Simulation summary

When fluorite-type MgF2 (Fm-3m) is calculated with GW (G0W0@r2SCAN), the calculated minimum direct band gap is 11.62 eV. Measurements on MgF2 (P42/mnm) find a band gap of 12.0 eV.
When BaCaAu2Zn2 (P-3m1) is calculated with r2SCAN (remark: without LO-TO splitting), the top zone-centre optical mode is 185 1/cm.
We ran HSE06 on ZnHgTe2 (P3m1) and found that its E_form is -0.43 eV per atom.
When Y3LuB4 (Cm, No. 8) is calculated with r2SCAN, the shortest center-to-vertex distance in the Y coordination polyhedron is 2.612 Å and the first-shell Y bond distance (max.) is 2.723 Å.
We ran r2SCAN on Co3TlAl2 (P4/mmm, No. 123) (remark: without LO-TO splitting) and found that its top zone-centre optical mode is 403 1/cm.
We ran HSE06 on Ca3Nb2O8 (R-3m, No. 166) (remark: without LO-TO splitting) and found that its top zone-centre optical mode is 921 1/cm.
When Li2Tl2STeSe2 (P1, No. 1) is calculated with PBEsol, the mh* (harmonic average over directions) is 0.296 m0, the G_VRH is 11.85 GPa, the Young's modulus (Voigt–Reuss–Hill average) is 31.41 GPa, the max. Γ phonon freq. (computed cell) is 377.4 1/cm, the energy of mixing ΔE_mix (reference states: Li2Tl2STe3 and Li2Tl2SSe3, both in space group C2) is 2.507 meV atom⁻¹ and the Poisson's ratio from the Hill-averaged bulk and shear moduli is 0.325.
We ran r2SCAN on Ag2Al2TeS3 (C2, No. 5) and found that its mass density is 4.390 g/cc, its average nearest-neighbour interatomic distance is 2.382 Å, its a is 12.04 Å, its length of lattice vector b is 5.794 Å, its length of lattice vector c is 6.031 Å and its ∠(a, c) of the conventional cell is 117.4 deg.
We ran HISS on TaNb3 (Cmcm, No. 63) and found that its average DOS within approximately ±0.2 eV of the Fermi level is 1.034 states/eV per atom.
We ran B1WC on Cd2Hg3Zn3S8 (P3m1, No. 156) and found that its calculated energy gap is 1.23 eV.
We ran PET-OMAD-S (machine-learned potential) on zinc-blende gallium bismuthide and found that its average volume per atom is 31.6 Å3/atom.
We ran LDA on Be2Hg2ZnS5 (I-4m2) and found that its average volume per atom is 18.7 Å3/atom.
We ran r2SCAN+rVV10 on SnHgSe2 (P63mc) (remark: doubtful) and found that its average electron effective mass is 0.53 m0.
When Al2SiSe (I-42d, No. 122) is calculated with r2SCAN, the average electron effective mass is 0.36 m0.
We ran optB88-vdW on Pt5Se6Te4 (P3m1, No. 156) (under 1 GPa) and found that its average DOS within approximately ±0.4 eV of the Fermi level is 0.330 states/eV per atom.
When RbAg2AuS2 (C2/m, No. 12) (biaxial ε∥ = -1.6%, (010) plane) is calculated with PBEsol, the static dielectric constant κ is 8.8.
We ran B3LYP on MgZn4Se3Te2 (R3m) and found that its calculated energy gap is 1.78 eV.
When V5WC3 (P3m1, No. 156) is calculated with r2SCAN, the average volume per atom is 11.1 Å3/atom.
We ran PET-OMAD-S (machine-learned potential) on BaBi (C2/m, No. 12) and found that its bulk modulus B0 is 26 GPa.
We ran LDA on Sc3Ni2Pt (P-3m1) and found that its average DOS within approximately ±0.4 eV of the Fermi level is 0.681 states/eV per atom and its energy of mixing ΔE_mix (reference states: ScNi and ScPt, both in space group Pm-3m) is -10.98 meV atom⁻¹.
We ran DD-RSH-CAM on InAlP2 (P3m1, No. 156) (biaxial ε∥ = -1.5%, (0001) plane) and found that its calculated minimum direct band gap is 2.364 eV. Experimentally, Al0.5In0.5P (alloy, F-43m) has a smallest direct gap of 2.69 eV (film, 5 K).
We ran PBEsol on ZrV3Co2 (Fmm2, No. 42) (remark: doubtful: the cell and its end members may not have kept one structure) and found that its energy of mixing ΔE_mix (reference states: V2Co and Zr2Co, both in space group I4/mcm) is 78.74 meV atom⁻¹.
We ran PET-OMat-S (machine-learned potential) on SrCoS2O8 (C2/m, No. 12) and found that its average volume per atom is 13.7 Å3/atom.
We ran BEEF-vdW on Zr3S5Te (P3m1, No. 156) (+3% [11-20] uniaxial strain) and found that its average volume per atom is 26.5 Å3/atom.
We ran HSE06+D3(BJ) on OsHBr6 (C2/m, No. 12) (under 4 GPa) and found that its highest spin moment of any atom is 1.905 μB.
When Al2Ge (P-3m1, No. 164) is calculated with r2SCAN+D3(BJ) (remark: without LO-TO splitting), the top zone-centre optical mode is 243 1/cm.
We ran GAM on BaSrLaNbO6 (Cm) and found that its calculated energy gap is 3.32 eV.
When TaNb3Ru4 (Imm2, No. 44) is calculated with PET-OMAD-S (machine-learned potential), the average volume per atom is 15.4 Å3/atom.
We ran r2SCAN on Na2AuCoO4 (Pm, No. 6) and found that its calculated energy gap is 1.53 eV.
We ran LDA (VWN)+SOC on WMoPt2 (I4/mmm, No. 139) and found that its calculated energy gap is 0.00 eV.
We ran r2SCAN on Rb2SnBrI3 (Immm) and found that its average electron effective mass is 0.14 m0.
When ZnCdHg3STe4 (Cm) is calculated with r2SCAN+D3(BJ)-ATM, the E_form is -0.34 eV per atom.